Calculated properties

Task: estimate the PBE+U result for V2Rb3CsF12 (P-4m2, tetragonal).
Answer: unit cell dimension a 6.236 Å and lattice constant c 9.047 Å

Q: What does DFT-PBE give for Pb6S5Se (P-3m1, trigonal) (-1.2% biaxial strain parallel to (0001))?
A: The unit cell dimension a is 4.218 Å, the lattice constant c is 21.17 Å, the density is 7.545 g/cm³, the mean distance to the closest neighbouring atom is 3.000 Å, the min. S–1NN distance is 2.992 Å and the maximum distance from S to its first-shell neighbors is 2.996 Å.

Task: estimate the DFT-PBEsol result for pyrochlore cadmium pyrotantalate.
Answer: unit cell dimension a 10.39 Å, density 8.266 g/cm³, mean distance to the closest neighbouring atom 2.046 Å, min. O–1NN distance 1.969 Å and maximum distance from O to its first-shell neighbors 2.250 Å
As measured, it has a = 10.376 Å (cubic, romeite type).

Q: What does DFT-r2SCAN give for LiSbSe2 (Fddd, orthorhombic)?
A: The unit cell dimension a is 7.996 Å, the lattice constant b is 8.004 Å, the lattice constant c is 11.52 Å, the density is 5.162 g/cm³ and the mean distance to the closest neighbouring atom is 2.829 Å.

Task: estimate the rev-vdW-DF2 result for AlB2N3 (P-6m2, hexagonal).
Answer: unit cell dimension a 2.771 Å, lattice constant c 19.26 Å, density 2.350 g/cm³ and mean distance to the closest neighbouring atom 1.600 Å

Q: What does DFT-PBE give for Sr2MgReO6 (Fm-3m)?
A: The unit cell dimension a is 7.957 Å, the density is 6.351 g/cm³ and the mean distance to the closest neighbouring atom is 2.115 Å.

Q: What does r2SCAN+rVV10 give for Mo4S2Se3Te3 (P3m1, trigonal)?
A: The unit cell dimension a is 3.354 Å, the lattice constant c is 26.70 Å, the density is 6.816 g/cm³ and the mean distance to the closest neighbouring atom is 2.557 Å.

Task: estimate the DFT-PBEsol result for Ge2STe (Cm, monoclinic) (-3% uniaxial strain parallel to [010]).
Answer: unit cell dimension a 7.177 Å, lattice constant b 3.862 Å, lattice constant c 6.851 Å, density 5.613 g/cm³, mean distance to the closest neighbouring atom 2.594 Å and min. Ge–1NN distance 2.528 Å

Task: estimate the DFT-PBE result for NbBiSr2O6 (P4/mmm, tetragonal).
Answer: unit cell dimension a 4.280 Å, lattice constant c 8.512 Å, density 6.104 g/cm³ and mean distance to the closest neighbouring atom 2.247 Å

Task: estimate the DFT-PBE result for Cu7InO4 (P2/m, monoclinic).
Answer: unit cell dimension a 4.421 Å, lattice constant b 5.939 Å, lattice constant c 6.834 Å, density 5.855 g/cm³, mean distance to the closest neighbouring atom 1.919 Å and β angle of the conventional unit cell 99.70 degrees

Q: What does DFT-PBEsol give for cristobalite-type germanium dioxide (P4_12_12, tetragonal) (+0.5% uniaxial strain parallel to [110])?
A: The unit cell dimension a is 4.989 Å, the lattice constant c is 7.179 Å, the density is 3.889 g/cm³, the mean distance to the closest neighbouring atom is 1.753 Å, the min. Ge–1NN distance is 1.753 Å and the maximum distance from Ge to its first-shell neighbors is 1.756 Å.
In the lab, unstrained GeO2 (amorphous) shows a density of 3.64 g/cm³. In the lab, unstrained GeO2 (α-cristobalite type, P41212) shows a = 4.99, c = 7.06 Å.

Task: estimate the DFT-r2SCAN result for Pb3Zr2SnO9 (P4/mmm) (at 4 GPa).
Answer: unit cell dimension a 4.114 Å, lattice constant c 12.27 Å, density 8.535 g/cm³, mean distance to the closest neighbouring atom 2.210 Å and average Pb-site bond length (12 nearest neighbors) 2.903 Å

Q: What does DFT-PBEsol give for cubic K3Sb (Fm-3m) (at 1 GPa)?
A: The unit cell dimension a is 8.205 Å, the density is 2.874 g/cm³, the mean distance to the closest neighbouring atom is 3.553 Å, the min. Sb–1NN distance is 3.553 Å, the maximum distance from Sb to its first-shell neighbors is 3.553 Å and the change in cell volume is -5.800 %.
As measured, K3Sb (cubic, BiF3 type, Fm-3m) at ambient pressure has a = 8.493 Å. As measured, K3Sb (cubic, Fm-3m) at ambient pressure has a density of 2.59 g/cm³ (X-ray density).

Task: estimate the DFT-PBEsol result for HfZrO4 (HZO) (Pmmn, orthorhombic).
Answer: unit cell dimension a 3.569 Å, lattice constant b 3.569 Å, lattice constant c 10.31 Å, density 8.440 g/cm³, mean distance to the closest neighbouring atom 2.067 Å and minimum nearest-neighbour distance for Zr 2.072 Å

Task: estimate the DFT-PBEsol result for Ga2InMn9 (P-62m, hexagonal) (+2% biaxial strain parallel to (0001)) (remark: doubtful).
Answer: unit cell dimension a 4.595 Å, lattice constant c 7.967 Å, density 8.532 g/cm³, mean distance to the closest neighbouring atom 2.450 Å, min. In–1NN distance 2.653 Å and maximum distance from In to its first-shell neighbors 2.653 Å

Q: What does PBE+U give for TiFeInO4 (Imma, orthorhombic)?
A: The unit cell dimension a is 5.973 Å, the lattice constant b is 6.685 Å and the lattice constant c is 8.823 Å.

Q: What does DFT-PBE give for VWS4 (P21/c) (at 5 GPa)?
A: The unit cell dimension a is 5.841 Å, the lattice constant b is 5.849 Å, the lattice constant c is 5.844 Å, the density is 6.043 g/cm³ and the mean distance to the closest neighbouring atom is 2.390 Å.

Q: What does DFT-PBEsol give for Zn3S2Se (P3m1, trigonal)?
A: The unit cell dimension a is 3.854 Å, the lattice constant c is 9.450 Å, the density is 4.633 g/cm³, the mean distance to the closest neighbouring atom is 2.337 Å, the min. S–1NN distance is 2.314 Å and the maximum distance from S to its first-shell neighbors is 2.344 Å.

Q: What does DFT-PBE give for PrMn4Fe2Ge6 (Cmm2)?
A: The unit cell dimension a is 5.183 Å, the lattice constant b is 9.002 Å and the lattice constant c is 8.233 Å.

Q: What does DFT-PBEsol give for Ta3SbO10 (P4mm, tetragonal) (at a pressure of 6 GPa)?
A: The unit cell dimension a is 5.253 Å, the lattice constant c is 9.103 Å, the density is 5.451 g/cm³, the mean distance to the closest neighbouring atom is 1.881 Å, the min. O–1NN distance is 1.835 Å and the maximum distance from O to its first-shell neighbors is 1.916 Å.

Task: estimate the PBE+U result for CrKGe3O8 (P-1, triclinic).
Answer: unit cell dimension a 7.794 Å, lattice constant b 7.819 Å and lattice constant c 7.868 Å

Task: estimate the DFT-r2SCAN result for Cu2SrSb2 (P4/nmm, tetragonal).
Answer: unit cell dimension a 4.564 Å, lattice constant c 10.79 Å, density 6.774 g/cm³, mean distance to the closest neighbouring atom 2.786 Å, min. Sr–1NN distance 3.429 Å and maximum distance from Sr to its first-shell neighbors 3.952 Å
In experiments on it, a = 4.516, c = 10.901 Å (CaBe2Ge2-type tetragonal, 300 K, powder XRD).

Task: estimate the DFT-PBE result for Al2Nb3Hf3C4 (P-3m1, trigonal).
Answer: unit cell dimension a 3.214 Å, lattice constant c 19.37 Å, density 8.778 g/cm³, mean distance to the closest neighbouring atom 2.336 Å, min. Nb–1NN distance 2.187 Å and maximum distance from Nb to its first-shell neighbors 2.273 Å

Q: What does DFT-PBEsol give for Bi2Ni2TiSr (R3m, rhombohedral) (+1.6% biaxial strain parallel to (0001))?
A: The unit cell dimension a is 4.441 Å, the lattice constant c is 23.52 Å, the density is 8.320 g/cm³, the mean distance to the closest neighbouring atom is 2.568 Å, the min. Ti–1NN distance is 2.267 Å and the maximum distance from Ti to its first-shell neighbors is 2.267 Å.